With DFT-HSE06, we obtain for triclinic CuV$_{2}$O$_{6}$ [P-1, triclinic] (+1% [001] uniaxial strain) (remark: without LO-TO splitting) an ω$_{max}$(Γ) of 1042 cm-1.
Calculations on cubic LiMoOsIn [F-43m, cubic] with r2SCAN+SOC yield an average DOS within approximately ±0.2 eV of the Fermi level of 0.102 states/eV per atom.
With DFT-HSE06, we obtain for chalcopyrite ZnSnN$_{2}$ [I-42d, tetragonal] (+1% [001] uniaxial strain) a calculated E$_{g}$^dir of 1.149 eV.
Calculations on tetragonal ordered WNbGe$_{1.5}$Si$_{2.5}$ [P4mm, tetragonal] with DFT (LDA) yield a cell volume per atom of 14.2 Å^3/atom.
Experiment gives BaSe3 (P-421m) a band gap of 1.6 eV (powder, optical absorption edge). With DFT-r2SCAN, we obtain for monoclinic BaSe$_{3}$ [Pc, monoclinic] (remark: doubtful: it relaxed to a cell whose proportions differ from the given one's by over 8%) a calculated band gap E$_{g}$ of 1.00 eV.
With DFT-HSE06, we obtain for trigonal ordered ZnS$_{0.8}$Te$_{0.2}$ [P3m1, trigonal] (-1% [1-100] uniaxial strain) a minimum optical phonon frequency ω$_{min}$ at the Γ point (imaginary modes negative) of 23.34 cm-1.
When KTaO3 (Pm-3m) is measured, the band gap is 3.5 eV (powder, diffuse reflectance). With rev-vdW-DF2, we obtain for cubic perovskite KTaO$_{3}$ a calculated band gap E$_{g}$ of 2.13 eV.
Calculations on trigonal Na$_{2}$TiCl$_{6}$ [P-3m1, trigonal] with DFT (LDA) (remark: doubtful) yield a CBM effective mass of 1.41 mₑ.
Calculations on monoclinic SnPtS$_{3}$Se [Pm, monoclinic] with vdW-DF2 yield a cell volume per atom of 24.2 Å^3/atom.
With HSE03, we obtain for orthorhombic Ti$_{2}$VCN$_{2}$ [Imm2, orthorhombic] a calculated band gap E$_{g}$ of 0.00 eV.
With DFT-r2SCAN, we obtain for tetragonal CaRhMnSi$_{2}$ [I-4m2, tetragonal] a mass per unit volume of 5.077 g/cm^3, an average nearest-neighbour interatomic distance of 2.549 Å, a lattice parameter along the a axis of 4.007 Å, a length of lattice vector c of 10.35 Å and a ⟨d$_{NN}$⟩ (Rh site, 4-fold coordination) of 2.413 Å.
With PET-OMat-S (machine-learned potential), we obtain for IrNiSn4 [P4/mmm] a VRH shear modulus G of 34.29 GPa, a Young's modulus (Voigt–Reuss–Hill average) of 91.25 GPa, a single-crystal elastic constant C11 of 130.9 GPa, a single-crystal elastic constant C12 of 74.61 GPa, a single-crystal elastic constant C13 of 62.29 GPa and a single-crystal elastic constant C33 of 148.1 GPa.
With rVV10, we obtain for monoclinic MoTeS$_{4}$ [P2/m, monoclinic] (ε$_{biax}$ = +2% in the (100) plane) (remark: doubtful: it relaxed to a cell whose proportions differ from the given one's by over 8%) a cell volume per atom of 23.2 Å^3/atom.
With r2SCAN+D3(BJ), we obtain for trigonal ZrTaSeTe$_{3}$ [P3m1, trigonal] a minimum optical phonon frequency ω$_{min}$ at the Γ point (imaginary modes negative) of 23.73 cm-1.
With TM, we obtain for monoclinic BiO$_{2}$ [C2/c, monoclinic] (+1% [001] uniaxial strain) a strain energy of 0.391 meV atom⁻¹ and a uniaxial stress (tension positive) of 1.181 GPa.
Calculations on hexagonal ScInS$_{2}$ [P6$_{3}$/mmc, hexagonal] with TM yield a CBM effective mass of 0.41 mₑ.